In the lab, BeTe (F-43m) shows a band gap of 2.8 eV (indirect). Calculations on beryllium telluride in P-3m1 with PBE0 yield a calculated band gap of 3.25 eV.
Calculations on MgCdPd3Si in R3m with PET-MAD-S 1.6 (machine-learned potential) (remark: doubtful: the cell and its end members may not have kept one structure) yield an excess enthalpy over a mechanical mixture of R-3m Mg2Pd3Si and R-3m Cd2Pd3Si of -11.79 meV/atom.
With PBEsol, we obtain for Rb4I3BrF4 in Amm2 (+1.5% uniaxial strain parallel to [001]) (remark: without LO-TO splitting) a top zone-centre optical mode of 263 1/cm.
With r2SCAN, we obtain for Ti3Ru2Ir in P4/mmm an average volume per atom of 14.5 Å^3/atom.
Measurements on unstrained MnNi3 (Pm-3m) find an ordered moment of 3.2 μB (for Mn, ordered alloy). With HSE12s, we obtain for Cu3Au-type MnNi3 (+2% axial strain along [110] at fixed cross-section) a density of states N(E) averaged over approximately EF ± 0.2 eV of 0.230 states/eV per atom, a spin polarization P close to the Fermi level of 17.79 % and a maximum site-projected spin moment of 4.256 Bohr magnetons.
Calculations on ordered Cs2Cd0.5Hg0.5Br in Amm2 with r2SCAN yield a formation energy per atom of -1.11 eV per atom.
Calculations on Pd3Ni3Ge2Si in P-62m with MACE-MPA-0 (machine-learned potential) yield an incompressibility of 161 GPa.
Calculations on YGa2AlAs4 in I-42m with PBEsol yield a formation energy per atom of -0.40 eV per atom.
Calculations on Ca3MgPAsI2 in Pm with PBEsol yield a density of 3.700 g/cm^3, a mean nearest-neighbour distance of 2.854 Å, a lattice parameter along the a axis of 7.311 Å, a lattice parameter b of 4.225 Å, a c-axis length of 7.689 Å and a β (conventional cell) of 107.7 degrees.
Experimentally, unstrained C (Fd-3m) has a volume of 5.67 Å³/atom (323 K, diffraction). Calculations on diamond (carbon) (under biaxial strain of -2.4% in the (110) plane) with SCC-DFTB (tight binding) yield an average volume per atom of 5.4 Å^3/atom.
With HSE06, we obtain for Ir5Ni in P4/mmm a density of states N(E) averaged over approximately EF ± 0.2 eV of 0.664 states/eV per atom.
With HSE06, we obtain for HfTiZnIn in P4mm a formation energy per atom of -0.15 eV per atom.
With LDA, we obtain for WNi6Sn in P4/mmm a calculated band gap of 0.00 eV.
With PBEsol, we obtain for Ga2SbSe in C2/m a lattice parameter along the a axis of 6.703 Å, a lattice parameter b of 3.879 Å, a c-axis length of 7.005 Å, a density of 6.548 g/cm^3, a mean nearest-neighbour distance of 2.766 Å and an avg. distance from Se to its 6 NNs of 2.747 Å.
Calculations on ordered Cs0.5Rb0.5K0.75Na0.25S in Fmm2 with LDA yield an orientationally averaged effective hole mass (harmonic average) of 1.520 m₀ and an excess enthalpy over a mechanical mixture of P4mm CsRbNa2S2 and P4mm CsRbK2S2 of 10.58 meV/atom.
Calculations on Ta8SiGe3 in P422 with PBEsol yield a softest optical mode frequency at q = 0 (negative if unstable) of 89.51 1/cm.